According to r²SCAN, hexagonal vanadium disilicide (uniaxial strain ∥ [11-20]: -1.2%) has an average volume per atom of 12.4 Å³/atom. As measured, unstrained VSi2 (P6422) has a volume of 12.82 Å³/atom (diffraction).

At the PBEsol level, Ga2InNSbAs in Cm shows an average volume per atom of 21.4 Å³/atom.

At the SevenNet-0 (machine-learned potential) level, Zr2Zn3Al in Pmm2 shows an average volume per atom of 17.6 Å³/atom.

According to MACE-MPA-0 (machine-learned potential), V2CuS4 in Imm2 (at 5 GPa) has an average volume per atom of 17.2 Å³/atom.

At the HSE06 level, ZrSi2-type hafnium digermanide (uniaxial strain ∥ [001]: +1%) shows an average volume per atom of 17.9 Å³/atom. Measurements on unstrained HfGe2 (Cmcm) find a volume of 18.03 Å³/atom (diffraction).

At the SevenNet-l3i5 (machine-learned potential) level, thortveitite (Sc2Si2O7) in C2/m shows an average volume per atom of 11.8 Å³/atom. Experiment gives it a volume of 11.47 Å³/atom (diffraction).

According to HSE06, white tin (tin) (under biaxial strain of +1.6% in the (100) plane) has an average volume per atom of 27.6 Å³/atom. As measured, unstrained Sn (I41/amd) has a volume of 27.05 Å³/atom (diffraction).

According to MS-PBEl, ZrZnSn2 in P4/mmm (under 1.5 GPa) has an average volume per atom of 20.5 Å³/atom.

According to rVV10, TiZrS2Se2 in P-3m1 (at 6 GPa) has an average volume per atom of 20.4 Å³/atom.

According to SevenNet-0 (machine-learned potential), BaPtSnSi2 in I4mm has an average volume per atom of 23.3 Å³/atom.

According to PBEsol, chalcopyrite zinc silicon phosphide in I-42d (under 10 GPa) has an average volume per atom of 17.1 Å³/atom.

According to PET-OMAD-S (machine-learned potential), InGaAlN3 in P3m1 (+1% uniaxial strain along [0001]) has an average volume per atom of 12.5 Å³/atom.

At the LDA level, Sr2PdZn in R3m shows an average volume per atom of 30.7 Å³/atom.

At the HSE03 level, Sn3Ge4C in P3m1 (uniaxial strain ∥ [0001]: +2%) shows an average volume per atom of 24.4 Å³/atom.

At the r²SCAN level, potassium tetrabromopalladate(II) in I4/mmm shows an average volume per atom of 34.1 Å³/atom. Measurements on K2PdBr4 (P4/mmm) find a volume of 33.79 Å³/atom (diffraction).

At the SevenNet-0+D3(BJ) (machine-learned potential) level, ScSbO3 in C2/m shows an average volume per atom of 13.6 Å³/atom.

At the r²SCAN level, V4SiC2S in P-6m2 shows an average volume per atom of 11.2 Å³/atom.

At the r²SCAN level, AlN in P42/mnm (+3% uniaxial strain along [110]) shows an average volume per atom of 11.0 Å³/atom. In experiments on unstrained AlN (P63mc), the volume is 10.43 Å³/atom (diffraction).

According to OFR2, SrAg5 in F-43m (under 0.5 GPa) has an average volume per atom of 20.1 Å³/atom. As measured, SrAg5 (P6/mmm) at ambient pressure has a volume of 21.47 Å³/atom (diffraction).

According to r²SCAN, MgSiO3 in R32 (at 8 GPa) has an average volume per atom of 8.4 Å³/atom. Experiment gives MgSiO3 (Pbca) at ambient pressure a volume of 10.41 Å³/atom (diffraction).

According to r²SCAN, Ta2W2Ti in I4mm has an average volume per atom of 16.8 Å³/atom.

According to HSE06, MgCd7SSe7 in P3m1 has an average volume per atom of 28.2 Å³/atom.

According to PBEsol, BaSr2TiSn2O9 in P3m1 has an average volume per atom of 13.1 Å³/atom.

According to PBEsol, Fe3Si in Fm-3m (-2.4% uniaxial strain along [110]) has an average volume per atom of 10.5 Å³/atom. As measured, unstrained Fe3Si (Fm-3m) has a volume of 11.34 Å³/atom (diffraction).

According to r2SCANh, Mg2Pb2SnS5 in R3m has an average volume per atom of 22.5 Å³/atom.

According to r2SCAN+SOC, MgNbPt2 in Cmmm has an average volume per atom of 15.8 Å³/atom.

According to PET-OMat-S (machine-learned potential), Ga2AlPAs2 in P3m1 (under biaxial strain of +1.5% in the (0001) plane) has an average volume per atom of 23.3 Å³/atom.

At the PBEsol level, SrCa2TeSe2 in Cm (remark: doubtful: it relaxed to a cell whose proportions differ from the given one's by over 8%) shows an average volume per atom of 28.7 Å³/atom.

At the HSE06 level, manganese telluride in Cmc2_1 (under biaxial strain of +1.2% in the (100) plane) shows an average volume per atom of 32.8 Å³/atom. Experimentally, unstrained MnTe (P63/mmc) has a volume of 25.20 Å³/atom (diffraction).

According to HSE06, VIr3 in Pm-3m (at 3 GPa) has an average volume per atom of 13.5 Å³/atom. In experiments on VIr3 (Pm-3m) at ambient pressure, the volume is 13.83 Å³/atom (diffraction).

At the PET-OMat-S (machine-learned potential) level, NbNiGe in P4/nmm shows an average volume per atom of 14.5 Å³/atom.

At the PBEsol level, PdMn7 in Fm-3m shows an average volume per atom of 11.0 Å³/atom.